Simulation summary

Q: What does r²SCAN+rVV10 give for CaEu2H6 [P-6]?
A: The net moment is 1.56 μB per atom.

Task: estimate the r²SCAN result for hexagonal CrVN₂ [P6₃/mmc].
Answer: volume 8.7 Å³ per atom

Q: What does r²SCAN give for tetragonal LiRu₄ZnP₄ [I4mm]?
A: The energy above competing phases is 65 meV/atom and the states at Fermi level is 0.27 per eV per atom.

Task: estimate the r²SCAN+U result for tetragonal iron(II) molybdate [I4₁md].
Answer: calculated least direct gap 1.32 eV

Q: What does r²SCAN give for SrLuScO4 [Cmcm]?
A: The calculated band gap is 4.07 eV.

Task: estimate the GGA-PBE result for orthorhombic BeAl₂SeS₃ [Imm2].
Answer: volume 17.4 Å³ per atom

Q: What does r²SCANh give for orthorhombic arsenic dioxide [Pnma]?
A: The energy of formation is -1.24 eV per atom.
Experiment gives As2O4 (phase not stated) a formation enthalpy of -176 kcal/mol (298 K).

Task: estimate the r²SCAN result for orthorhombic CoSe2 [Pnnm].
Answer: density 6.90 g/cm³, energy above competing phases -42 meV/atom, cohesive energy 3.60 eV/atom and states at Fermi level 0.28 per eV per atom
Experimentally, it has a density of 7.22 g/cm³ (hastite, calculated from X-ray cell).

Q: What does r²SCAN give for Ni6Si2As [P-62m]?
A: The volume is 11.1 Å³ per atom.

Task: estimate the r²SCAN result for orthorhombic NbPS [Immm].
Answer: volume 16.4 Å³ per atom
As measured, it has a volume of 16.08 Å³/atom (diffraction).

Q: What does GGA-PBE give for orthorhombic Tl₂TiO₃ [Cmcm]?
A: The density is 6.65 g/cm³, the energy above competing phases is -71 meV/atom and the cohesive energy is 5.02 eV/atom.

Task: estimate the GGA-PBE result for orthorhombic CrMoI₆ [Fdd2].
Answer: density 4.96 g/cm³, energy above competing phases 61 meV/atom and cohesive energy 2.59 eV/atom

Task: estimate the r²SCAN result for cubic KZnP [P2₁3].
Answer: net moment 0.00 μB per atom

Task: estimate the r²SCAN result for type-a potassium copper fluoride.
Answer: largest atomic moment 0.73 μB, magnetisation 0.00 T and lead of parallel spins over the best other order -52 meV per magnetic atom
Experiment gives KCuF3 (I4/mcm) an ordered moment of 0.49 μB (for Cu, neutron diffraction).

Q: What does r²SCAN+rVV10 give for monoclinic TlLuTeSe [P2₁/m]?
A: The net moment is 0.00 μB per atom.

Q: What does r²SCAN+rVV10 give for orthorhombic Rb₃V₂Cl₇ [Cmmm]?
A: The density is 3.13 g/cm³, the energy above competing phases is 39 meV/atom and the cohesive energy is 3.84 eV/atom.

Task: estimate the HSE result for Sb2S3 [Pna21].
Answer: calculated least direct gap 2.03 eV
Experiment gives Sb2S3 (Pnma) a smallest direct gap of 1.72 eV (single crystal, direct, optical absorption).

Q: What does r²SCAN give for rock-salt ZrC [Fm-3m]?
A: The density is 6.56 g/cm³, the energy above competing phases is -65 meV/atom, the cohesive energy is 7.65 eV/atom and the states at Fermi level is 0.13 per eV per atom.
Experiment gives ZrC (Fm-3m) a density of 6.46 g/cm³ (fcc) and a cohesive energy of 360 kcal/mol.

Q: What does HSE give for trigonal CsLuMo₂O₈ [P3̄m1]?
A: The calculated least direct gap is 5.73 eV, the density is 4.04 g/cm³ and the energy above competing phases is -28 meV/atom.

Q: What does DD-r²SCANH with spin-orbit coupling give for rhombohedral rubidium hexafluoroarsenate [R3̄m]?
A: The excess of the least direct gap over the band gap by DD-r2SCANH is 0.00 eV.

Task: estimate the r²SCAN+rVV10 result for Cu2Zn2Al4Te9 [C2].
Answer: volume 28.6 Å³ per atom

Q: What does GGA-PBE give for monoclinic Sc₂CoSi₂ [C2/m]?
A: The volume is 16.1 Å³ per atom.

Task: estimate the r²SCAN+rVV10 result for triclinic PaNbO₄Cl₂ [P1̄] (no spin).
Answer: energy of formation -2.93 eV per atom

Task: estimate the r²SCAN result for L12 VPd₃.
Answer: shear modulus 78 GPa and Young's modulus 205 GPa
Measurements on VPd3 (I4/mmm) find a shear modulus of 75.5 GPa (ultrasonic sound velocities at 10 MHz).